At the DFT (r2SCAN) level, ZnMgCs4O4 (space group I222, orthorhombic) shows a net magnetic moment μ of 0.00 Bohr magnetons per atom. According to r2SCAN+rVV10, BaI2 (space group Fm-3m) has a volume of 46.7 Å³/atom. Experiment gives BaI2 (Pnma) a volume of 42.18 Å³/atom (diffraction). According to r2SCAN+rVV10, Ga4HgAs4Se (space group R3m, rhombohedral) has a m*_DOS,e of 0.05 m_e, a m*_e along the lightest axis of 0.05 m_e, a maximum directional electron effective mass of 0.05 m_e, a splitting between the lowest and next conduction bands at the conduction band minimum of 0.63 eV, a hole DOS mass of 1.06 m_e and a hole effective mass in the lightest direction of 0.33 m_e. According to HSE06 with spin-orbit coupling, NaSbTe2 (space group P6_3/mmc, hexagonal) has a HSE06 direct–fundamental gap difference including SOC of 0.29 eV and a SOC-induced band gap narrowing (HSE06) of 0.12 eV. At the r2SCAN+D4 level, WC-type zirconium monotelluride shows a formation energy of -1.06 eV per atom. According to G0W0@r2SCAN, boron nitride (BN) (space group P-6m2, hexagonal) has a minimum direct G0W0 band gap (r2SCAN starting point) of 6.82 eV and a difference between the direct and fundamental band gaps (G0W0 from r2SCAN) of 0.26 eV. Experimentally, BN (hexagonal (layered), P63/mmc) has a smallest direct gap of 6.42 eV (film, 300 K, photocurrent excitation spectroscopy). At the r2SCAN+rVV10 level, InGa2AsP2 (space group Imm2) shows a conduction-band effective mass of 0.10 m_e. At the r2SCAN+rVV10 level, Cd3O5H4 (space group P-3m1, trigonal) shows a calculated band gap of 1.44 eV.